crystal  symmetry  system  method  calculated direct band gap [eV]  expt.
N  P63/mmc, No. 194  (0001) plane strained biaxially by +2%  DD-r²SCANH  14.70  N2 (Pa-3): optical gap 8.5 eV (film, 6 K, VUV absorption)